Simulation summary

monoclinic Pb₄Se₃Te (#12) | PET-OMat-S (machine-learned potential) | ΔEf: -0.52 eV atom⁻¹
trigonal Mo₂S₂TeSe (#156), neutral molybdenum on the selenium site (site 2 of 2), cell size N_atoms = 36 | DFT (LDA) | total magnetization of the cell: 1.952 Bohr magnetons | largest local magnetic moment (spin contribution): 1.407 Bohr magnetons
Al3PAs2 (P3m1), neutral P vacancy, 24-atom cell | DFT-HSE06 | computed widest band gap in the vicinity of the Fermi level: 0.540 eV | computed HOMO-LUMO gap: 0.000 eV
4H-SiC(101̄0) slab, film thickness: 5.3 Å, termination: H | DFT-HSE06 | computed Eg: 4.22 eV; vs experimental value: bulk SiC (4H, P63mc): band gap = 3.1 eV (298 K)
monoclinic Pb₆SSe₅(0 1 0) slab (#12), 19.7 Å thick layer | DFT-PBE | computed Eg (direct): 0.352 eV
cubic Pt(0 0 1) slab (#225), 11.7 Å thick layer | DFT (LDA) | vacuum work function: 6.02 eV; vs experimental value: Pt (Fm-3m): work function = 5.7 eV
HfNbCN (P3m1), (11-20) surface, 6.2 Å film | SevenNet-l3i5 (machine-learned potential) | surface formation energy: 2.43 J/m^2
MoRuNi (C2/m), (001) surface, 18.0 Å film | DFT-r2SCAN | mean nearest-neighbor separation: 2.534 Å | vertical distance between the film's topmost and bottommost nuclei: 16.19 Å | minimum nearest-neighbour distance: 2.451 Å
AlN (F-43m), (110) surface, 9.3 Å film | DFT-HSE06 | computed Eg (direct): 4.166 eV; vs experimental value: AlN (F-43m): smallest direct gap = 5.93 eV (film, spectroscopic ellipsometry)
InGa2Al3As6 (Pm), neutral As vacancy (site 5 of 6), 24-atom cell | DFT-PBEsol (remark: doubtful) | total magnetization of the cell: 0.157 Bohr magnetons | largest local magnetic moment (spin contribution): 0.012 Bohr magnetons
SiGe (C2/c), (001) surface, 8.3 Å film, hydrogen-capped | DFT-PBEsol | electron affinity χ: 3.60 eV
tetragonal Al₂GaN₂As (#119) | DFT (LDA) | computed Eg: 0.00 eV